DFT results

Within PBEsol+SOC, Sc2FeCo3 in R-3m is found to have a net magnetization of 0.52 μB per atom.

Mg4Ge3Se5Te2 in R3m, no. 160 (-1% biaxial strain in the (0001) plane) was studied in mBEEF, where its harmonic average of the effective mass of holes over crystal directions equals 0.915 m_e.

Within DFT (LDA), Sn4Ge3Si3 in Imm2, no. 44 (-4.5% biaxial strain in the (001) plane, other dimensions held) is found to have a density of states within about 0.2 eV of the Fermi energy of 0.070 states/eV per atom, a total energy per atom referenced to zero strain of 53.73 meV/atom and an avg. in-plane stress (+ = tension) of -8.327 GPa.

Within DFT-PBEsol, Ti2Fe2In in P4/mbm, no. 127 is found to have a mean atomic volume of 14.6 Å³ per atom.

Within DFT-r2SCAN, WMnFeZn in F-43m, no. 216 (on the lattice of WMnFeAl) is found to have a net magnetization of 1.19 μB per atom.

TiIr2Ga in I4/mmm, no. 139 was studied in DFT-HSE06, where its computed E_gap equals 0.00 eV.

Within SevenNet-l3i5 (machine-learned potential), wolframite-type NiMoO4 in P2/c, no. 13 (-2% biaxial strain in the (001) plane) is found to have a total energy per atom referenced to zero strain of 5.651 meV/atom and an avg. in-plane stress (+ = tension) of -4.164 GPa.

MoNi3 in P6_3/mmc, no. 194 was studied in GAM, where its E_form equals 0.04 eV/atom.

ZrPo in P6_3/mmc, no. 194 was studied in PBEsol+SOC, where its density of states within about 0.2 eV of the Fermi energy equals 0.329 states/eV per atom.

ZnAs2 in P-3m1, no. 164 was studied in DFT (LDA), where its mean atomic volume equals 18.0 Å³ per atom. Experiment gives ZnAs2 (P21/c) a volume of 23.29 Å³/atom (diffraction).

Within optB88-vdW, Zr2Rh2GaAl in P-6m2, no. 187 is found to have a density of states within about 0.2 eV of the Fermi energy of 0.639 states/eV per atom.

LiNbO3-type ZnSnO3 in R3c was studied in WC (remark: doubtful), where its harmonic average of the effective mass of holes over crystal directions equals 2.652 m_e.

Pb3Mg3SSe5 in P3m1 (+3% shear strain between [0001] and [1-100]) was studied in PBEsol+D3, where its computed E_gap equals 0.55 eV.

Within DFT-r2SCAN, MgTiNi4 in F-43m, no. 216 (on the lattice of MgZrNi4) is found to have a Poisson's ratio from the Hill-averaged bulk and shear moduli of 0.283, a longitudinal sound speed in the polycrystalline material of 5.819 km/s, a polycrystalline shear wave velocity of 3.201 km/s and a θ_D from elastic constants of 450.4 K.

Within DFT-PBEsol, LuIn3 in Pm-3m, no. 221 (on the lattice of NpIn3) is found to have a density of states within about 0.4 eV of the Fermi energy of 0.445 states/eV per atom, a Voigt–Reuss–Hill shear modulus of 27.05 GPa, a Hill-averaged Young's modulus of 69.97 GPa, a C11 of 88.73 GPa, a C12 of 40.32 GPa and a C44 of 29.13 GPa.

Within BEEF-vdW, MgHg3Se2Te2 in Cmmm, no. 65 is found to have a density of states within about 0.2 eV of the Fermi energy of 0.468 states/eV per atom.